DFT results

We ran HSE on post-perovskite Al2O3 and found that its volume is 8.1 Å³ per atom. In the lab, Al2O3 (R-3c) shows a volume of 8.50 Å³/atom (diffraction).
We ran r²SCAN on chalcopyrite CdSiAs2 (under uniaxial strain of -1% in the [001] direction) and found that its volume is 23.9 Å³ per atom.
When Pb2Ge2SSe3 (Cmmm) is calculated with r²SCAN, the volume is 25.5 Å³ per atom.
We ran r²SCAN on PbHg3S3Te (R3m) and found that its volume is 30.1 Å³ per atom.
We ran PET-OMat-S (machine-learned potential) on cobalt nickel arsenide (CoNiAs) (F-43m) and found that its volume is 13.2 Å³ per atom.
We ran HSE on Fe6CSi2 (P-62m) (FM state) and found that its volume is 10.9 Å³ per atom.
When tetragonal double perovskite Cs2AgAuCl6 is calculated with DFT-LDA, the volume is 26.3 Å³ per atom. Experiment gives it a volume of 29.98 Å³/atom (diffraction).
We ran MS-B86bl on Cd4La3CePd8 (R-3m) and found that its volume is 21.7 Å³ per atom.
We ran GGA-PBEsol on intermetallic Ni3Ga (I4/mmm) and found that its volume is 11.1 Å³ per atom.
We ran HSE on intermetallic La3Pt7Pd2 (R-3m) and found that its volume is 19.2 Å³ per atom.
When intermetallic Ti2Ag (Cmmm) is calculated with GGA-PBEsol, the volume is 16.4 Å³ per atom.
When Mg6Zn3HgS2Te8 (Cm) ((100) in-plane biaxial strain of -2%) is calculated with PET-MAD-S 1.6+D3(BJ) (machine-learned potential), the volume is 28.8 Å³ per atom.